DFT results

GdNbO4 [I41/amd] | r²SCAN | magnetic moment: 1.2 Bohr magnetons per atom
RuMnO4 [Cmmm] | RPBE (remark: doubtful) | magnetic moment: 0.3 Bohr magnetons per atom
Tl2OsBr6 [Fm-3m], at the lattice parameters of K2OsBr6 | HSEsol | magnetic moment: 0.2 Bohr magnetons per atom
VO2 [P4_2/mnm], at the lattice parameters of NbO2 | GGA-PBEsol | magnetic moment: 0.3 Bohr magnetons per atom
Ag2GaVTe4 [I-4], +1% strain applied along the [001] axis | LDA | magnetic moment: 0.2 Bohr magnetons per atom
double perovskite Ba2FeMoO6 [Fm-3m] | MS2 | magnetic moment: 0.0 Bohr magnetons per atom; vs observed: saturation moment per atom 0.37 μB (polycrystal, 8 K, SQUID magnetometry)
LiCo6P4 [P-6m2] | GGA-PBE | magnetic moment: 0.0 Bohr magnetons per atom
LaNdH6 [R-3m], +0.75% (0001) biaxial strain | LDA | magnetic moment: 0.4 Bohr magnetons per atom
FePtNi6 [P4/mmm], +3.6% [110]/[001] shear strain | revPBE | magnetic moment: 0.9 Bohr magnetons per atom
Fe2Co4PbSi [R-3m] | PW91 | magnetic moment: 1.2 Bohr magnetons per atom
CuMnSb [I-4m2], +1% strain applied along the [001] axis | GGA-PBE | magnetic moment: 0.0 Bohr magnetons per atom
Cs2Li3CoO4 [Ibam] | PBE+U | magnetic moment: 0.0 Bohr magnetons per atom
MnZnS2 [Cm], +1% biaxial strain in the (001) plane | RPBE | magnetic moment: 0.0 Bohr magnetons per atom
CdCoF4 [Cmmm], at the lattice parameters of MgCoF4 | GGA-PBEsol | magnetic moment: 0.5 Bohr magnetons per atom
TiV3O8 [P2/m], 5 GPa | GGA-PBEsol | magnetic moment: 0.2 Bohr magnetons per atom
PbVO3 [P4mm], FM ordering | PBE+D3(BJ) | magnetic moment: 0.2 Bohr magnetons per atom
FeTe [P4/nmm], at the lattice parameters of FeSe | LDA | magnetic moment: 0.9 Bohr magnetons per atom
CuFe2Co2Ni7 [P-4m2] | PW91 | magnetic moment: 1.0 Bohr magnetons per atom
rock-salt CrN [Fm-3m] | GGA-PBEsol (remark: not the ground state) | magnetic moment: 1.0 Bohr magnetons per atom
CrCoAs [P4/nmm], +4.5% (001) biaxial strain | GGA-PBEsol | magnetic moment: 0.7 Bohr magnetons per atom
CsRbFe4As4 [Cmmm], -3.6% (100) biaxial strain, out-of-plane dimension fixed | GGA-PBE | magnetic moment: 0.3 Bohr magnetons per atom
Mn2PtGa [Pmmm], -1% uniaxial strain along [010] | GGA-PBEsol | magnetic moment: 0.0 Bohr magnetons per atom
MnFeCoNi [Pmm2] | r²SCAN | magnetic moment: 2.1 Bohr magnetons per atom; vs observed: MnFeCoNi (fcc, Fm-3m): saturation moment per atom 0.19 μB (as-cast, not at 0 K)
WVSeTe3 [P3m1] | rev-vdW-DF2 | magnetic moment: 0.1 Bohr magnetons per atom